First-principles data

| formula | symmetry | system | measured | functional | remark | result |
|---|---|---|---|---|---|---|
| orthorhombic SnSrZr₂O₆ | Amm2, orthorhombic | - | - | HSE06@PBE | - | calculated direct gap Eg,dir 4.413 eV |
| GaAlN2 | P3m1 | +2% uniaxial strain along [0001], other dimensions held | - | DFT-PBEsol | - | ⟨dNN⟩ 1.925 Å; minimum first-shell coordination distance d_min of N 1.914 Å; d_max from N to its first coordination shell 1.985 Å |
| cubic RbHgBr₃ | Pm3̄m, cubic | - | - | DFT (LDA) | - | electronic density of states near the Fermi level (within about 0.2 eV) 0.145 states/eV per atom; VRH shear modulus G 11.12 GPa; E_Hill 30.05 GPa; elastic modulus C11 59.79 GPa; elastic modulus C12 20.49 GPa; elastic modulus C44 7.45 GPa |
| rhombohedral NiO (nickel(II) oxide) | R3̄m, rhombohedral | - | band gap = 4.0 eV (powder, O K-edge x-ray emission and absorption) | DFT-PBEsol | doubtful | calculated bandgap energy 0.7 eV |